Calculated properties

Stillinger-Weber (force field) gives Cd2Hg2Se3Te in Pm (remark: without LO-TO splitting) a top zone-centre optical mode of 245 cm⁻¹.
DFT (LDA) predicts that Ga2AlAs3 in I-4m2, No. 119 (remark: without LO-TO splitting) has a top zone-centre optical mode of 381 cm⁻¹.
SevenNet-l3i5 (machine-learned potential) gives Pt2Pd2GeSi3 in Pm, No. 6 (remark: without LO-TO splitting) a top zone-centre optical mode of 350 cm⁻¹.
DFT-PBEsol predicts that ordered Cd0.5Hg0.5Te in P3m1, No. 156 (under biaxial strain of -2% in the (0001) plane) (remark: without LO-TO splitting) has a top zone-centre optical mode of 149 cm⁻¹.
DFT-PBEsol gives tetragonal BaTiO3 in P4mm, No. 99 (+2.4% biaxial (100) strain at constant perpendicular cell length) (remark: without LO-TO splitting) a top zone-centre optical mode of 554 cm⁻¹. Experiment gives unstrained BaTiO3 (P4mm) a highest zone-centre phonon of 519 cm⁻¹ (polycrystal, Raman).
DFT-PBEsol gives BaCdFeH6 in F-43m, No. 216 (remark: without LO-TO splitting) a top zone-centre optical mode of 1703 cm⁻¹.
PBEsol+D3(BJ) predicts that AsAlO3 in R3m (remark: without LO-TO splitting) has a top zone-centre optical mode of 777 cm⁻¹.
PET-OMat-S (machine-learned potential) predicts that C7Sn in P3m1, No. 156 (remark: without LO-TO splitting) has a top zone-centre optical mode of 1194 cm⁻¹.
DFT-PBEsol gives PbFCl-type CaFCl (under 2.5 GPa) (remark: without LO-TO splitting) a top zone-centre optical mode of 352 cm⁻¹.
DFT-PBEsol gives a 2D form of GaTe (-2.4% in-plane biaxial strain) (remark: without LO-TO splitting) a top zone-centre optical mode of 291 cm⁻¹.
DFT-PBEsol gives AgHF2 in R-3m, No. 166 (under 4 GPa) (remark: doubtful; without LO-TO splitting) a top zone-centre optical mode of 1920 cm⁻¹.
SevenNet-0 (machine-learned potential) predicts that YLi3 in Fm-3m, No. 225 (remark: without LO-TO splitting) has a top zone-centre optical mode of 256 cm⁻¹.
PET-MAD-S 1.6 (machine-learned potential) predicts that HfZrNb2Si4 in Pmmm, No. 47 (remark: without LO-TO splitting) has a top zone-centre optical mode of 360 cm⁻¹.
MACE-MPA-0 (machine-learned potential) predicts that FeCoB2 in P21/m, No. 11 (remark: without LO-TO splitting) has a top zone-centre optical mode of 703 cm⁻¹.
PET-OMat-S (machine-learned potential) predicts that Mg3Zn3S5Se in P3m1, No. 156 (remark: without LO-TO splitting) has a top zone-centre optical mode of 385 cm⁻¹.
PET-OMat-S (machine-learned potential) gives LiScCoH5 in P4/nmm, No. 129 (under biaxial strain of -1.5% in the (001) plane) (remark: without LO-TO splitting) a top zone-centre optical mode of 1806 cm⁻¹.
DFT-PBE gives MgHgZn2O4 in P3m1 (+2.25% shear strain between [0001] and [1-100]) (remark: without LO-TO splitting) a top zone-centre optical mode of 557 cm⁻¹.
PET-OMat-S (machine-learned potential) predicts that Cr2OSe in R-3m, No. 166 (remark: not the ground state; without LO-TO splitting) has a top zone-centre optical mode of 297 cm⁻¹.
DFT-PBEsol gives cubic K3Bi (+1% [110] uniaxial strain) (remark: without LO-TO splitting) a top zone-centre optical mode of 113 cm⁻¹.
GFN1-xTB (tight binding) predicts that CdGa2O4 in R3m, No. 160 (remark: without LO-TO splitting) has a top zone-centre optical mode of 592 cm⁻¹.
rVV10 gives MoSTe in R3m (+2% uniaxial strain along [1-100]) (remark: without LO-TO splitting) a top zone-centre optical mode of 386 cm⁻¹.
rigid-ion Morse (force field) predicts that rock-salt BaO in Fm-3m (at 1 GPa) (remark: without LO-TO splitting) has a top zone-centre optical mode of 282 cm⁻¹. In experiments on BaO (Fm-3m) at ambient pressure, the highest zone-centre phonon is 146 cm⁻¹ (infrared TO mode).
rigid-ion Morse (force field) gives ordered Ge0.25Si0.75O2 in Cmmm, No. 65 (under biaxial strain of -1.5% in the (010) plane) (remark: without LO-TO splitting) a top zone-centre optical mode of 1049 cm⁻¹.
PET-OMat-S (machine-learned potential) predicts that GaAlNP in P3m1 (+3% uniaxial strain along [0001], other dimensions held) (remark: without LO-TO splitting) has a top zone-centre optical mode of 496 cm⁻¹.
Tersoff (force field) gives wurtzite ZnO in P63mc, No. 186 (+3% biaxial (0001) strain at constant perpendicular cell length) (remark: without LO-TO splitting) a top zone-centre optical mode of 614 cm⁻¹. As measured, unstrained ZnO (P63mc) has a highest zone-centre phonon of 551.7 cm⁻¹ (single crystal, 10 K, inelastic neutron scattering).
DFT-PBEsol predicts that InBN2 in Cm (remark: without LO-TO splitting) has a top zone-centre optical mode of 1041 cm⁻¹.
rigid-ion Morse (force field) gives Li8SnO6 in P63cm (remark: without LO-TO splitting) a top zone-centre optical mode of 800 cm⁻¹.
MACE-MPA-0 (machine-learned potential) predicts that KFe2BiAs in I4mm, No. 107 (remark: without LO-TO splitting) has a top zone-centre optical mode of 230 cm⁻¹.
optB88-vdW predicts that LiCuO2 in C2/m, No. 12 (remark: without LO-TO splitting) has a top zone-centre optical mode of 611 cm⁻¹.
PBE+D3(BJ) gives wurtzite GaAs in P63mc, No. 186 (under biaxial strain of +2.4% in the (0001) plane) (remark: without LO-TO splitting) a top zone-centre optical mode of 260 cm⁻¹. When GaAs (P63mc) is measured, the highest zone-centre phonon is 267 cm⁻¹ (nanostructure, Raman scattering at room temperature).
DFT-PBE predicts that LaLuO3 in P3m1, No. 156 (under biaxial strain of -1.2% in the (0001) plane) (remark: without LO-TO splitting) has a top zone-centre optical mode of 510 cm⁻¹.
MACE-MPA-0 (machine-learned potential) predicts that Ag3Zn3SnGe in Pm, No. 6 (remark: without LO-TO splitting) has a top zone-centre optical mode of 147 cm⁻¹.